{"compound": "1T-HfS2", "space_group": "P-3m1", "system": "+1% biaxial strain in the (0001) plane", "method": "r²SCAN+D3(BJ)", "remark": "without LO-TO splitting", "highest-frequency Γ mode without LO–TO splitting [cm-1]": 333, "expt.": "unstrained HfS2 (P-3m1): highest zone-centre phonon 336 cm⁻¹ (single crystal, Raman scattering)"}
{"compound": "ZrPt3S8", "space_group": "P-3m1", "method": "r²SCAN+rVV10", "lowest Γ-point phonon frequency excluding acoustic modes (imaginary reported as negative) [cm-1]": 23.53}
{"compound": "Zn2STe", "space_group": "R3m", "system": "+3.6% shear strain between [0001] and [1-100]", "method": "DD-r²SCANH", "calculated bandgap energy [eV]": 1.6, "expt.": "unstrained ZnS0.5Te0.5 (alloy): band gap 2.36 eV"}
{"compound": "CsTlSnCl5Br", "space_group": "Imm2", "method": "LDA", "V/N [Å^3/atom]": 27}